Calculated properties

compound; symmetry; case; functional; remark; electron affinity χ [eV]; expt.
PdLi2I6; P-31m; ultrathin sheet, thickness of 2 layers; SCAN; -; 5.35; -
ordered Zr0.5Ti0.5I2; -; point defect Ti_Zr[0] in a sheet, 36 atoms/cell; r²SCAN; -; 4.02; -
CaAg2S2; P-3m1; (11-20) surface, 6.2 Å film; HSE; -; 3.31; -
(001) ordered Mg0.5Zn0.5SiO3 surface; C2/c; 9.9 Å thick; HSE; -; 3.36; -
MgCdO2; Pmmn; (100) surface, 9.4 Å film; r2SCAN+rVV10; -; 4.09; -
MgPSe3; R-3; ultrathin sheet, thickness of 3 layers; HSEsol; -; 3.64; -
CaYIr; F-43m; (110) surface, 7.1 Å film; optB86b-vdW; -; 3.26; -
(110) PbCsI3 surface; Cmcm; 9.0 Å thick; LDA; -; 3.49; -
InMnGaF6; P312; (11-20) surface, 8.1 Å film; r2SCAN+rVV10; -; 2.74; -
AlAgTe2; -; (010)-cut slab, ~9 Å slab cut parallel to {110} of the cubic parent structure, with Se occupying the outermost Te sites; PBEsol+D3(BJ); -; 4.33; -
ScIn3AlN5; Imm2; (100) surface, 3.4 Å film; r²SCAN; -; 3.38; -
(100) ordered PbSe0.5Te0.5 surface; Pmn2_1; 9.1 Å thick; TM; -; 3.71; -
(110) Mg3BN3 surface; P4/mmm; 4.4 Å thick; optB88-vdW; -; 3.43; -
(11-20) Cd4NaP3 surface; R-3m; 4.3 Å thick; PBEsol+D3(BJ); -; 2.49; -
(001) HgTl2Br4 surface; C2/m; 14.8 Å thick; BEEF-vdW; -; 3.78; -
GeAs2; Pbam; sheet, 1 layer; TM; -; 3.90; -
(100) In2AgPSe2 surface; I-4m2; 4.2 Å thick; GGA-PBEsol; -; 4.25; -
SrZrPI; R3m; (11-20) surface, 8.1 Å film; GGA-PBEsol; -; 2.32; -
(100) NaO2Cl surface; C2/c; 5.8 Å thick; LDA; -; 2.30; -
(110) MgSO4 surface; I4_1/amd; 11.6 Å thick; HSE; -; 2.08; -
ZrSe2; P6_3mc; ultrathin sheet, thickness of 4 layers; rev-vdW-DF2; doubtful; 5.60; ZrSe2 (P-3m1): electron affinity = 5.02 eV ((001) face, photoemission threshold minus known band gap)
ordered In0.25Ga0.75Se; Cm; ultrathin sheet, thickness 1 layer; HISS; doubtful; 3.70; -
ordered W0.4Mo0.6Se2; -; point defect Te_Se (site 2 of 5) in a sheet, 1 of 20 replaced; LAK; doubtful; 3.62; -
AuYSrSe3; -; (010)-cut slab, thickness t ≈ 8 Å (ordered-cell indices), Te substitution at the outermost Se sites; LDA; -; 4.26; -